Simulation summary

Calculations on C15 ScAl2 (space group Fd-3m) with PET-OMat-S (machine-learned potential) (remark: without LO-TO splitting) yield a highest-frequency Γ mode without LO–TO splitting of 460 cm⁻¹.

With PBEsol, we obtain for O9Pb2SnZr3 (space group P-3m1) (on the lattice of Pb2SnTi3O9) a calculated Eg (direct) of 1.992 eV.

With r2SCAN+D3(BJ), we obtain for B7GaN8 (space group Imm2) (at 1 GPa) a volume per atom of 9 A^3/atom.

With PBEsol, we obtain for Cu (space group Fm-3m) (at 6 GPa) a volume per atom of 11 A^3/atom. In experiments on Cu (Fm-3m) at ambient pressure, the volume is 11.81 Å³/atom (diffraction).

Calculations on Pb2ZrTiO6 (space group P4/mmm) with PBEsol (remark: doubtful) yield a conduction-band effective mass of 0.75 m₀.

Calculations on BaMgO8Sn2Sr2 (space group P-3m1) with PBE (remark: doubtful) yield a directionally averaged hole effective mass (harmonic mean) of 1.823 m₀.

Calculations on BaO7Ti2Zr (space group Imma) with PBEsol yield a conduction-band effective mass of 0.85 m₀.

Calculations on BaCo2PAs (space group I4mm) with PBEsol yield a density of states within about 0.2 eV of the Fermi energy of 0.871 states/eV per atom, a spin polarization near EF of 21.88 % and a maximum atom-resolved spin moment of 0.262 μB.

With PBEsol, we obtain for BaSrMg4 (space group P63mc) a calculated bandgap energy of 0.0 eV.

With LDA, we obtain for 4H-germanium a volume per atom of 22 A^3/atom. As measured, Ge (Fd-3m) has a volume of 22.63 Å³/atom (diffraction).

With PBEsol, we obtain for L12 Pt3Ti a ΔHf of -0.9 eV atom⁻¹.

Calculations on MgO2Sn (space group P2_1/m) (-0.5% biaxial strain in the (001) plane) with PBEsol yield a largest Sn–ligand distance in the first coordination shell of 2.266 Å and a lattice strain perpendicular to the (001) planes of 0.312 %.

Calculations on insoluble anhydrite (calcium sulphate) (+1.6% uniaxial strain along [100], other dimensions held) with HSE06@PBE yield a calculated bandgap energy of 8.1 eV.

With PET-OMat-S (machine-learned potential), we obtain for zincblende magnesium telluride a volume per atom of 35 A^3/atom. Experimentally, MgTe (P63mc) has a volume of 33.00 Å³/atom (diffraction).

Calculations on SrCdZnAs2 (space group P3m1) (+3% biaxial strain in the (0001) plane) with r2SCAN+D4 (remark: without LO-TO splitting) yield a highest-frequency Γ mode without LO–TO splitting of 178 cm⁻¹.

Calculations on Li2Se4SnZn (space group I-4) (+1% biaxial strain in the (001) plane) with PBE yield a lattice constant a of 6.044 Å, a unit cell dimension c of 11.27 Å, a ρ of 4.147 g/cc, a mean nearest-neighbor separation of 2.522 Å, a min. Sn–1NN distance of 2.575 Å and a largest Sn–ligand distance in the first coordination shell of 2.575 Å. In the lab, unstrained Li2Se4SnZn (monoclinic, Pc) shows a density of 4.362 g/cm³ (calculated from X-ray cell).

With PBE+rVV10L, we obtain for Rb3Na2Br5 (space group I4/mmm) (+4.5% biaxial strain in the (001) plane, other dimensions held) a calculated Eg (direct) of 3.530 eV.

Calculations on WRu3O8 (space group R-3) with PBEsol yield a density of states within about 0.4 eV of the Fermi energy of 0.618 states/eV per atom.

Calculations on NbS3TeW (space group P3m1) (-3% biaxial strain in the (0001) plane) with rev-vdW-DF2 yield a density of states within about 0.2 eV of the Fermi energy of 0.323 states/eV per atom.

Calculations on KMgN2Sc (space group P-4m2) (+1.6% uniaxial strain along [001]) with PBEsol yield a volume per atom of 19 A^3/atom.

With HSE06, we obtain for OPb3Sn (space group Pm-3m) a calculated bandgap energy of 0.0 eV.

Calculations on Co3FeNi3Pd (space group P-4m2) (-2.4% uniaxial strain along [001]) with LDA yield a density of states within about 0.2 eV of the Fermi energy of 1.162 states/eV per atom, a spin polarization near EF of -63.07 % and a maximum atom-resolved spin moment of 2.502 μB.

Calculations on Fe2SbTe (space group P-6m2) (-1.6% uniaxial strain along [0001]) with PBEsol yield a density of states within about 0.2 eV of the Fermi energy of 0.753 states/eV per atom, a mean carrier speed at the Fermi energy of 3.544 10⁵ m/s, a spin polarization near EF of -16.98 %, a maximum atom-resolved spin moment of 1.255 μB, an elastic strain energy of 2.711 meV/atom and a uniaxial stress (+ tensile, − compressive) of -3.364 GPa.

With PBEsol, we obtain for ordered Sc0.5Al0.5N (space group R-3m) a calculated Eg (direct) of 1.444 eV.

With PET-OMat-S (machine-learned potential), we obtain for Co2FePt (space group Pmm2) (+2.4% uniaxial strain along [010]) a volume per atom of 13 A^3/atom.

With r2SCAN, we obtain for ScI3O9 (space group P63) (remark: without LO-TO splitting) a highest-frequency Γ mode without LO–TO splitting of 850 cm⁻¹.

Calculations on CuMn3Zn4 (space group Im-3m) with PBE yield a density of states within about 0.4 eV of the Fermi energy of 0.521 states/eV per atom and a maximum atom-resolved spin moment of 3.264 μB.

Calculations on SeTeW (space group P6_3mc) (-1% uniaxial strain along [11-20]) with TASK (remark: doubtful) yield a conduction-band effective mass of 0.43 m₀.

With PBEsol, we obtain for 3C-aluminum nitride (-1.6% biaxial strain in the (001) plane) a volume per atom of 10 A^3/atom. In the lab, unstrained AlN (P63mc) shows a volume of 10.43 Å³/atom (diffraction).

Calculations on a sheet of molybdenum disulphide (MoS2) (+2% uniaxial strain along a shortest lattice vector, other dimensions held) with r2SCAN yield an EA of 4.5 eV.

Calculations on Al2CuRh (space group P4/mmm) with LDA yield a ΔHf of -0.7 eV atom⁻¹.

Calculations on GeLi4MgO8SiZn (space group Pm) with PBEsol yield a volume per atom of 10 A^3/atom.